hexagonal TiWCP (space group P-6m2), +1% uniaxial strain along [0001]
functional: DFT-PBE
a: 3.176 Å
c-axis lattice parameter: 11.54 Å
density: 9.049 g/cm3
average nearest-neighbor distance: 2.253 Å
minimum distance from C to its nearest neighbors: 2.159 Å
largest C–ligand distance in the first coordination shell: 2.167 Å

cubic FeSi (space group P2_13), on the lattice of RuSi
functional: RPBE
magnetization M: 0.53 μB/atom
observed: unstrained FeSi (phase not stated): saturation moment per atom = 0.1 μB (5 K, disordered alloy, per Fe atom, magnetisation measurements)

rhombohedral NaYF4 (space group R-3m)
functional: PET-MAD-S 1.6+D3(BJ) (machine-learned potential)
atomic volume: 13.6 Å3/atom

orthorhombic MoTe2 (space group Pnnm)
functional: SCAN
remark: doubtful: it includes the strain energy of another functional's geometry
ΔEf: -0.11 eV/atom
observed: MoTe2 (P21/m): formation enthalpy = -84 kJ/mol, or -0.2902 eV/atom (powder, 298.15 K, quoted from O'Hare and Hope)

C14 ScMn2 (space group P63/mmc)
functional: PET-OMat-S (machine-learned potential)
atomic volume: 14.0 Å3/atom

MoWCo4 (space group F-43m)
functional: DFT-r2SCAN
remark: doubtful: it includes the strain energy of another functional's geometry
ΔEf: 0.11 eV/atom

wurtzite ZnSe (space group P63mc), +3% biaxial strain in the (0001) plane, other dimensions held
functional: DFT-PBEsol
lowest zone-center optical phonon frequency (negative if imaginary): 49.54 1/cm

orthorhombic OsMnO4 (space group Cmmm)
functional: DFT-PBEsol
magnetization M: 0.34 μB/atom

trigonal In5AlAs6 (space group P3m1), -0.75% biaxial strain in the (0001) plane
functional: DFT (LDA)
a: 4.192 Å
c-axis lattice parameter: 20.79 Å
density: 5.514 g/cm3
average nearest-neighbor distance: 2.559 Å
minimum distance from In to its nearest neighbors: 2.588 Å
largest In–ligand distance in the first coordination shell: 2.623 Å

In2CS (space group R-3m)
functional: DFT-PBEsol
ΔEf: 0.38 eV/atom

trigonal ScGe2SbTe5 (space group P3m1), -1% biaxial strain in the (0001) plane
functional: rev-vdW-DF2
calculated electronic band gap: 0.39 eV

ordered MoSe0.5S1.5, two-dimensional structure, -0.8% biaxial strain in its plane
functional: PW91
conduction-band effective mass: 0.53 m_e

trigonal ordered Hf0.5Ti0.5S2 (space group P-3m1)
functional: GW (G0W0 from PBE)
calculated lowest direct band-gap energy E_dir: 1.574 eV

rhombohedral HfTi4Al2N7 (space group R3m)
functional: MACE-MPA-0 (machine-learned potential)
lowest zone-center optical phonon frequency (negative if imaginary): 76.71 1/cm

rhombohedral SrSc2ZrO6 (space group R32)
functional: MACE-MPA-0 (machine-learned potential)
atomic volume: 13.0 Å3/atom

AlB2-type HoB2, +1% biaxial strain in the (0001) plane
functional: WC
remark: doubtful
DOS near EF (about ±0.2 eV): 4.729 states/eV per atom
spin polarization near EF: -92.74 %